We ran r2SCAN meta-GGA on SiGe7 in Pmm2 and found that its calculated band gap is 0.49 eV. When W3S8O in Cmmm, No. 65 (at 6 GPa) is calculated with GGA-PBEsol, the calculated band gap is 0.00 eV. We ran HSE06 hybrid DFT on Fe3Al2Pb in P-6m2 and found that its calculated band gap is 0.00 eV. When Mg2Hg4Se5S in Cm, No. 8 (+0.75% biaxial strain in the (100) plane) is calculated with BEEF-vdW, the calculated band gap is 0.26 eV. When AgAuS in P2_1/m, No. 11 is calculated with r2SCANh, the calculated band gap is 0.90 eV. We ran HSE06+D3 on xenon in P6_3/mmc, No. 194 (at 3 GPa) and found that its calculated band gap is 7.61 eV. As measured, Xe (Fm-3m) at ambient pressure has an optical gap of 8.36 eV (n=1 exciton in VUV absorption). When ScZrW4 in F-43m (-2.25% biaxial strain in the (111) plane, other dimensions held) is calculated with vdW-DF3-opt2, the calculated band gap is 0.00 eV. When Sr2La2O2S3 in C2/m is calculated with HSE06 hybrid DFT, the calculated band gap is 3.24 eV.